Calculated properties

Within GGA-PBEsol, cubic MnPd2In [Fm-3m] is found to have a mean atomic volume of 15.7 Å3/atom.
3C-aluminium nitride was studied in TM, where its mean atomic volume equals 10.4 Å3/atom. In the lab, AlN (P63mc) shows a volume of 10.43 Å³/atom (diffraction).
Within DFT-LDA, hexagonal RbScTe2 [P63/mmc] is found to have a mean atomic volume of 31.4 Å3/atom.
orthorhombic ZrTa2TiB4 [Pmm2] was studied in PET-MAD-S 1.6 (machine-learned potential), where its mean atomic volume equals 11.6 Å3/atom.
Within r²SCAN, orthorhombic Zr2FeRh [Cmmm] is found to have a mean atomic volume of 17.0 Å3/atom.
rhombohedral InGa2Al2N5 [R3m] was studied in GGA-PBEsol, where its mean atomic volume equals 11.8 Å3/atom.
Within r²SCAN, zinc-blende mercury(II) sulfide is found to have a mean atomic volume of 26.2 Å3/atom. When HgS (F-43m) is measured, the volume is 25.05 Å³/atom (diffraction).
Within r²SCAN, Al2CS [I-42d] is found to have a mean atomic volume of 15.2 Å3/atom.
Within r²SCAN, orthorhombic YZn2AlGa [F222] is found to have a mean atomic volume of 18.0 Å3/atom.
rhombohedral Cd3Zn2Se2Te3 [R3m] was studied in PET-OMAD-S (machine-learned potential), where its mean atomic volume equals 29.3 Å3/atom.
tetragonal Mg4SeTe3 [P-4m2] was studied in GGA-PBEsol (remark: doubtful: two programs disagree under PBEsol), where its mean atomic volume equals 31.4 Å3/atom.
tetragonal LaMo2Ge2C [P4/mmm] was studied in r²SCAN, where its mean atomic volume equals 17.0 Å3/atom.
Within GGA-PBEsol, L12 ZrPt3 (-1.5% biaxial strain parallel to (001)) is found to have a mean atomic volume of 15.7 Å3/atom. In the lab, unstrained ZrPt3 (Pm-3m) shows a volume of 15.88 Å³/atom (diffraction).
Within PET-MAD-S 1.6 (machine-learned potential), monoclinic SrAgZnGa [Cm] is found to have a mean atomic volume of 23.6 Å3/atom.
Zn2SnSiN4 [I-4] (+2% biaxial strain in the (001) plane) was studied in DFT-LDA, where its mean atomic volume equals 11.6 Å3/atom.
trigonal Cd3ZnSe4 [P3m1] was studied in HISS, where its mean atomic volume equals 27.0 Å3/atom.